{"formula": "ScNiAs", "sg": "F-43m", "xc": "PET-OMat-S (machine-learned potential)", "lowest optical-branch frequency at the BZ center (negative for an imaginary mode) [cm^-1]": 205.2, "average κL at 300 K [W/mK]": 14.02, "isotopically pure lattice thermal conductivity κ_pure at 300 K, averaged over x, y and z [W/mK]": 14.45}
{"formula": "In4PNSb2", "sg": "R3m, rhombohedral", "xc": "r²SCAN", "ΔEf [eV per atom]": 0.0}
{"formula": "Zn7S4TeSe2", "sg": "Cm, monoclinic", "xc": "Stillinger-Weber (force field)", "compression modulus [GPa]": 86}
{"formula": "MgPbCdO2ICl", "sg": "Cm, monoclinic", "xc": "r²SCAN+rVV10", "ΔEf [eV per atom]": -1.6}
{"formula": "CdMgSn", "sg": "P4/nmm, tetragonal", "case": "on the lattice of CdMnSn", "xc": "LDA", "density of states within about 0.4 eV of the Fermi energy [states/eV per atom]": 0.350}
{"formula": "Y4AlGaN6", "sg": "C2/m, monoclinic", "xc": "rev-vdW-DF2", "atomic volume [A^3/atom]": 13}
{"formula": "Ta2Pd", "sg": "I4/mmm", "xc": "PET-OMat-S (machine-learned potential)", "lowest optical-branch frequency at the BZ center (negative for an imaginary mode) [cm^-1]": 84.20}
{"formula": "Li6OTe2", "sg": "P-3m1, trigonal", "xc": "PBEsol+D4", "static relative permittivity": 16}
{"formula": "MgAgScTe3", "sg": "Cm, monoclinic", "xc": "HSE03", "computed smallest direct gap [eV]": 2.080, "hole effective mass (harmonic mean over directions) [m_e]": 0.885, "isotropic shear modulus μ (Hill approximation) [GPa]": 8.94, "Young's modulus E in the Hill approximation [GPa]": 24.85, "isotropic Poisson ratio (VRH)": 0.390, "polycrystalline longitudinal sound velocity [km/s]": 3.307}
{"formula": "GaAl2As3", "sg": "P3m1, trigonal", "case": "+2% biaxial strain in the (10-10) plane", "xc": "r²SCAN", "atomic volume [A^3/atom]": 23}
{"formula": "Ta4TeSe7", "sg": "P3m1", "xc": "LDA", "computed band gap [eV]": 0.0}
{"formula": "IrNi", "sg": "Pmmn", "xc": "MACE-MPA-0 (machine-learned potential)", "ΔEf [eV per atom]": 0.0}
{"formula": "Ba2ZnGe", "sg": "Amm2", "xc": "MACE-MPA-0 (machine-learned potential)", "atomic volume [A^3/atom]": 35}
{"formula": "magnesium selenide", "sg": "P4_2/mnm, tetragonal", "case": "+1.6% biaxial strain in the (100) plane, other dimensions held", "xc": "M06", "computed band gap [eV]": 4.2, "observed": "unstrained MgSe (zinc blende, F-43m): band gap 4.05 eV (300 K)"}
{"formula": "MgHgZn2Se4", "sg": "P-4m2, tetragonal", "case": "-1.5% biaxial strain in the (001) plane", "xc": "WC", "remark": "without LO-TO splitting", "ω_max(Γ) [cm^-1]": 337}
{"formula": "Rb2AsPS4", "sg": "P1", "xc": "PBEsol", "remark": "doubtful", "conduction-band effective mass [m_e]": 1.58}
{"formula": "CuNbVO6", "sg": "P1", "xc": "PBEsol+DMFT", "largest long-lived d-shell local moment in the paramagnetic state [μ_B]": 0.788, "largest equal-time local magnetic moment of any d shell [μ_B]": 1.449}
{"formula": "yttrium oxyorthogermanate", "sg": "Cmc2_1, orthorhombic", "xc": "PBEsol", "atomic volume [A^3/atom]": 13, "observed": "Y2GeO5 (C2/c): volume 14.09 Å³/atom (300 K, diffraction)"}
{"formula": "NiAl2", "sg": "Pnnm", "case": "on the lattice of NiSi2", "xc": "LDA", "density of states within about 0.4 eV of the Fermi energy [states/eV per atom]": 0.487, "maximum zone-centre phonon frequency ω_max of the modelled cell [cm^-1]": 478.4}
{"formula": "PtZn3", "sg": "P63/mmc", "xc": "HSE06", "remark": "without LO-TO splitting", "ω_max(Γ) [cm^-1]": 206}
{"formula": "VZr2S3Se3", "sg": "P3m1, trigonal", "xc": "HISS", "highest spin moment of any atom [μ_B]": 1.489}
{"formula": "Li3Tl", "sg": "Fm-3m, cubic", "case": "at 1.5 GPa", "xc": "PBEsol", "density of states within about 0.2 eV of the Fermi energy [states/eV per atom]": 0.369, "average Fermi velocity [10⁵ m/s]": 8.809}
{"formula": "divanadium nitride", "sg": "Pnnm, orthorhombic", "xc": "PET-OMat-S (machine-learned potential)", "ΔEf [eV per atom]": -1.0, "observed": "V2N (P-31m): formation enthalpy -264.5 kJ/mol (298 K)"}
{"formula": "Bi4SeTe5", "sg": "C2/m, monoclinic", "xc": "r²SCAN+SOC", "remark": "doubtful: it includes the strain energy of another functional's geometry", "ΔEf [eV per atom]": -0.1}